Computed values

1. Ta3WV2C6 (space group P-6): r2SCAN (remark: doubtful: it includes the strain energy of another functional's geometry) heat of formation -0.06 eV atom⁻¹
2. Mo3WN4 (space group P-6m2): rev-vdW-DF2 D(E) averaged from about 0.4 eV below to about 0.4 eV above EF 0.426 states/eV per atom
3. alpha-Ti (space group P63/mmc): MEAM (force field) mean atomic volume 17.6 Å³ per atom; vs experiment: volume = 17.66 Å³/atom (diffraction)
4. Al2InAs3 (space group I-4m2): HSE06@PBE calculated lowest direct bandgap 1.775 eV
5. AlZr2N3 (space group I4/mmm), (001) face, film 20.0 angstroms in thickness: r2SCAN (remark: doubtful: it includes the strain energy of another functional's geometry) γ_surf 1.70 J/m2
6. hexagonal diamond Si (space group P63/mmc), (10-10) surface, 16.6 Å film, hydrogen-capped: HSEsol electron affinity χ 3.66 eV
7. Pb2AuCu3Zr3 (space group P-62m): optB88-vdW calculated band gap 0.00 eV
8. hafnium monocarbide (HfC), (001) thin film, ca. 9 Å thick, outermost hafnium exchanged for niobium: PBEsol D(E) averaged from about 0.2 eV below to about 0.2 eV above EF 0.205 states/eV per atom